{"compound": "rock-salt BaSe", "space_group": "Fm-3m", "method": "GGA-PBEsol", "remark": "without LO-TO splitting", "ω_max(Γ) [cm-1]": 107, "measured": "highest zone-centre phonon = 100 cm⁻¹ (infrared reflection TO mode)"}
{"compound": "alpha-LiAlO2", "space_group": "R-3m, rhombohedral", "system": "-1.5% uniaxial strain along [0001]", "method": "GW (G0W0 from PBE)", "calculated direct band gap [eV]": 9.125}
{"compound": "Al2InGa3As6", "space_group": "P31m", "system": "+1.6% biaxial strain in the (0001) plane, other dimensions held", "method": "GFN1-xTB (tight binding)", "remark": "without LO-TO splitting", "ω_max(Γ) [cm-1]": 334}
{"compound": "trigonal BaCaSb4O12", "space_group": "P-31m, trigonal", "system": "+0.8% biaxial strain in the (0001) plane", "method": "MACE-MPA-0+D3(BJ) (machine-learned potential)", "average volume per atom [Å³/atom]": 14.9}
{"compound": "cubic LuH2", "system": "-3% biaxial strain in the (001) plane, other dimensions held", "method": "PET-OMat-S (machine-learned potential)", "remark": "without LO-TO splitting", "ω_max(Γ) [cm-1]": 1264, "measured": "unstrained LuH2 (Fm-3m): highest zone-centre phonon = 1200 cm⁻¹ (powder, Raman spectroscopy)"}
{"compound": "orthorhombic EuPdSi3", "space_group": "Cmmm, orthorhombic", "method": "PBE+U", "magnetic moment per atom [μB per atom]": 0.00}
{"compound": "trigonal V3W4N7", "space_group": "P3m1, trigonal", "system": "+1.6% uniaxial strain along [0001]", "method": "r²SCAN", "lattice parameter along the a axis [Å]": 2.805, "unit cell dimension c [Å]": 19.72, "density [g cm⁻³]": 12.19, "⟨d_NN⟩ [Å]": 2.130, "shortest V–neighbor distance in the first coordination shell [Å]": 2.080, "d_max from V to its first coordination shell [Å]": 2.129}
{"compound": "cubic perovskite LaCoO3", "system": "at 6 GPa", "method": "PW91", "N(E) within ~0.2 eV of E_F [states/eV per atom]": 0.731, "spin polarization ratio near the Fermi energy [%]": -75.38, "max. atomic spin moment m_s [μ_B]": 1.133}
{"compound": "rhombohedral ordered CdSe0.5Te0.5", "space_group": "R3m, rhombohedral", "method": "MS2", "average volume per atom [Å³/atom]": 31.3}
{"compound": "orthorhombic Ag2CuSn", "space_group": "Pmm2, orthorhombic", "system": "+1% uniaxial strain along [001], other dimensions held", "method": "GGA-PBE", "N(E) within ~0.2 eV of E_F [states/eV per atom]": 0.278}
{"compound": "rhombohedral Cs2O", "space_group": "R-3m, rhombohedral", "method": "GGA-PBE", "lowest zone-centre optic mode frequency (negative when imaginary) [cm-1]": 46.84}
{"compound": "trigonal ordered Ga0.625Al0.375As", "space_group": "P3m1, trigonal", "system": "P3m1 order with 38% unlike pairs", "method": "GGA-PBE", "energy difference ΔE with respect to the P3m1 arrangement having 25% dissimilar-atom pairs [meV per atom]": 0.533}
{"compound": "rhombohedral Na6CTe", "space_group": "R-3m, rhombohedral", "method": "GGA-PBEsol", "N(E) within ~0.2 eV of E_F [states/eV per atom]": 0.408}
{"compound": "Ca5Mg4Co2", "space_group": "Pbam", "method": "GGA-PBE", "calculated lowest unoccupied minus highest occupied band energy on the Brillouin-zone sampling grid (can exceed the band gap, 0 if smaller than 0.1 eV) [eV]": 0.00}
{"compound": "monoclinic W5Mo2C7", "space_group": "Cm, monoclinic", "system": "+3.6% uniaxial strain along [001], other dimensions held", "method": "r²SCAN", "⟨d_NN⟩ [Å]": 2.196, "shortest C–neighbor distance in the first coordination shell [Å]": 2.192, "d_max from C to its first coordination shell [Å]": 2.289}
{"compound": "TiAl2", "space_group": "Cmmm", "system": "-1.2% uniaxial strain along [100]", "method": "PET-OMat-S (machine-learned potential)", "E_strain [meV per atom]": 0.936, "uniaxial stress (tension positive) [GPa]": -1.584}
{"compound": "PbZrO3", "space_group": "Amm2", "system": "+1.6% biaxial strain in the (010) plane, other dimensions held", "method": "GGA-PBEsol", "calculated E_gap [eV]": 2.62}
{"compound": "trigonal Mo4S2Se3Te3", "space_group": "P3m1, trigonal", "method": "LDA", "remark": "doubtful: it includes the strain energy of another functional's geometry", "enthalpy of formation [eV/atom]": -0.60}
{"compound": "cubic RuCo", "space_group": "Pm-3m, cubic", "method": "LDA", "enthalpy of formation [eV/atom]": 0.37}
{"compound": "hexagonal HfZrTiN3", "space_group": "P-6m2, hexagonal", "method": "PET-OMAD-S (machine-learned potential)", "G_H [GPa]": 142.7, "Young's modulus (Voigt–Reuss–Hill average) [GPa]": 357.9, "elastic modulus C11 [GPa]": 450.1, "elastic modulus C12 [GPa]": 153.3, "elastic modulus C13 [GPa]": 120.1, "elastic modulus C33 [GPa]": 496.6}
{"compound": "rhombohedral MgPtAs2", "space_group": "R3m, rhombohedral", "method": "GGA-PBE", "enthalpy of formation [eV/atom]": -0.11}
{"compound": "rutile GeO2", "system": "-0.5% biaxial strain in the (001) plane", "method": "GGA-PBEsol", "remark": "without LO-TO splitting", "ω_max(Γ) [cm-1]": 827, "measured": "unstrained GeO2 (rutile, P42/mnm): highest zone-centre phonon = 870 cm⁻¹ (single crystal, nonpolarized backscattering Raman)"}
{"compound": "trigonal BaSb2O6", "space_group": "P-31m, trigonal", "system": "on the lattice of SrSb2O6", "method": "LAK", "calculated direct band gap [eV]": 4.035}
{"compound": "rhombohedral Ni4P3S5", "space_group": "R3, rhombohedral", "method": "MACE-MPA-0 (machine-learned potential)", "bulk modulus [GPa]": 104}